| formula | symmetry | case | theory | result | experiment |
|---|---|---|---|---|---|
| ordered Hg0.25Zn0.75Se0.75Te0.25 | R3m, #160 | - | DFT-PBEsol | lowest optical phonon at the zone centre (negative if imaginary) 24.20 cm⁻¹ | - |
| ReVS3Te | P3m1, #156 | same cell size and shape as MoReS3Te | r2SCAN+D3(BJ) | lowest optical phonon at the zone centre (negative if imaginary) 26.02 cm⁻¹ | - |
| ordered NaBeP0.5As0.5 | P-6m2, #187 | - | PET-OMat-S (machine-learned potential) | lowest optical phonon at the zone centre (negative if imaginary) 78.49 cm⁻¹; mean lattice thermal conductivity at 300 K 9.558 W/(m K); lattice thermal conductivity across the c axis at 300 K 13.36 W/(m K); lattice thermal conductivity along the c axis at 300 K 1.960 W/(m K); mean lattice thermal conductivity at 300 K with a single isotope of each element 9.558 W/(m K) | - |
| ordered BeZnSe0.5Te1.5 | Cm, #8 | - | PET-MAD-S 1.6 (machine-learned potential) | lowest optical phonon at the zone centre (negative if imaginary) 55.76 cm⁻¹ | - |
| Cd2CaRb2Te4 | C2/m, #12 | - | MACE-MPA-0 (machine-learned potential) | lowest optical phonon at the zone centre (negative if imaginary) 36.89 cm⁻¹ | - |
| ordered CdBe2S2.5Se0.5 | R3m, #160 | - | PET-OMAD-S (machine-learned potential) | lowest optical phonon at the zone centre (negative if imaginary) 35.63 cm⁻¹ | - |
| AuPS2 | Pm, #6 | +2% (100) biaxial strain | PET-MAD-S 1.6+D3(BJ) (machine-learned potential) | lowest optical phonon at the zone centre (negative if imaginary) 92.72 cm⁻¹ | - |
| CdSrSi | P63/mmc, #194 | same cell size and shape as SrZnSi | DFT-PBEsol | lowest optical phonon at the zone centre (negative if imaginary) 61.55 cm⁻¹ | - |
| NbAg3SeTe3 | R3m, #160 | - | DFT-r2SCAN | lowest optical phonon at the zone centre (negative if imaginary) 36.63 cm⁻¹; mean electronic relative permittivity 6.469; long-wavelength refractive index (mean over directions) 2.543 | - |
| CuPtLa2C | P4/mmm, #123 | - | DFT-HSE06 | lowest optical phonon at the zone centre (negative if imaginary) 39.66 cm⁻¹ | - |
| ordered Sc0.8Ga0.2N | Immm, #71 | - | PET-OMAD-S (machine-learned potential) | lowest optical phonon at the zone centre (negative if imaginary) 100.8 cm⁻¹ | - |
| Co5W | P-62m, #189 | - | DFT-r2SCAN | lowest optical phonon at the zone centre (negative if imaginary) 135.1 cm⁻¹ | - |
| ordered Ba0.5Sr0.5CaOSe | P3m1, #156 | same cell size and shape as BaSrCa2O2S2 | DFT-PBEsol | lowest optical phonon at the zone centre (negative if imaginary) 47.15 cm⁻¹ | - |
| Sr3Al2As4 | C2/c | +1.5% biaxial strain in the (100) plane, other dimensions held | DFT-PBEsol | lowest optical phonon at the zone centre (negative if imaginary) 51.26 cm⁻¹ | - |
| rocksalt ZnSe | - | +3% (001) biaxial strain, out-of-plane dimension fixed | PET-OMat-S (machine-learned potential) | lowest optical phonon at the zone centre (negative if imaginary) -90.05 cm⁻¹ | - |
| In5NP4 | Imm2, #44 | - | GFN1-xTB (tight binding) | lowest optical phonon at the zone centre (negative if imaginary) 47.52 cm⁻¹ | - |
| AlPGeS | P3m1, #156 | - | r2SCAN+D3(BJ) | lowest optical phonon at the zone centre (negative if imaginary) 84.39 cm⁻¹ | - |
| NiYB2 | Amm2, #38 | at 2 GPa | DFT-PBEsol | lowest optical phonon at the zone centre (negative if imaginary) 149.2 cm⁻¹ | - |
| GaZnCuSr | R3m, #160 | - | DFT-PBEsol | lowest optical phonon at the zone centre (negative if imaginary) 76.98 cm⁻¹; resistivity from phonons at 300 K (in the basal plane) 20.04 μΩ cm; resistivity from phonons at 300 K (along c) 68.76 μΩ cm; electron-phonon coupling constant λ 0.608; electrons' mean free path at 300 K 5.774 nm | - |
| delafossite InAgO2 | - | - | DFT-PBEsol | lowest optical phonon at the zone centre (negative if imaginary) 82.85 cm⁻¹ | - |
| Ga2Se3 | I41md, #109 | +1.2% (001) biaxial strain | DFT-PBEsol | lowest optical phonon at the zone centre (negative if imaginary) 41.32 cm⁻¹; mean electronic relative permittivity 6.166; long-wavelength refractive index (mean over directions) 2.483; birefringence (extraordinary less ordinary index) -0.109 | unstrained Ga2Se3 (F-43m): refractive index = 2.7 (Wemple-DiDomenico fit to the index from reflectance below the gap); unstrained Ga2Se3 (phase not stated): electronic permittivity = 8.9 |
| YSc2S3 | P-3m1 | - | DFT-HSE06 | lowest optical phonon at the zone centre (negative if imaginary) 132.5 cm⁻¹ | - |
| GaAuSe2 | P-4m2, #115 | same cell size and shape as AgGaSe2 | SevenNet-l3i5 (machine-learned potential) | lowest optical phonon at the zone centre (negative if imaginary) -35.44 cm⁻¹ | - |
| AlAgZr | P-6m2, #187 | uniaxial strain ∥ [0001]: +1.5%, transverse dimensions constant | MACE-MPA-0 (machine-learned potential) | lowest optical phonon at the zone centre (negative if imaginary) 91.24 cm⁻¹ | - |